{"formula": "KCa(CO3)F", "sg": "P-6m2", "xc": "DFT-r2SCAN", "atomic volume [Å³ per atom]": 14.2, "experimental value": "volume = 14.32 Å³/atom (293 K, diffraction)"}
{"formula": "TcRuAl₂", "sg": "P4/mmm", "xc": "DFT-PBEsol", "atomic volume [Å³ per atom]": 13.6}
{"formula": "La₃O₂NSe", "sg": "R3m", "xc": "DFT-r2SCAN", "atomic volume [Å³ per atom]": 20.1}
{"formula": "SrYS₂", "sg": "R3̄m", "xc": "DFT-r2SCAN", "atomic volume [Å³ per atom]": 23.8}
{"formula": "SrPd₂H₂", "sg": "P6/mmm", "xc": "DFT-r2SCAN", "atomic volume [Å³ per atom]": 14.2}
{"formula": "YbNiZn", "sg": "P6̄2m", "xc": "DFT-PBE", "atomic volume [Å³ per atom]": 17.8}
{"formula": "CdGeSiO₅", "sg": "C2/c", "xc": "DFT-HSE06", "atomic volume [Å³ per atom]": 10.8}
{"formula": "Ag2In", "sg": "Cmcm", "xc": "DFT-r2SCAN", "atomic volume [Å³ per atom]": 18.9}
{"formula": "KBi₂", "sg": "Fd3̄m", "xc": "r²SCAN+rVV10", "atomic volume [Å³ per atom]": 35.0}
{"formula": "NaAuTe", "sg": "Pnma", "xc": "DFT-r2SCAN", "atomic volume [Å³ per atom]": 30.2, "experimental value": "NaAuTe (P63/mmc): volume = 25.54 Å³/atom (diffraction)"}
{"formula": "Ir2NbGa", "sg": "I4/mmm", "xc": "DFT-r2SCAN", "atomic volume [Å³ per atom]": 15.0}
{"formula": "ordered MgIn₀.₅Ga₀.₅", "sg": "Fm3̄m", "xc": "DFT-r2SCAN", "atomic volume [Å³ per atom]": 20.8}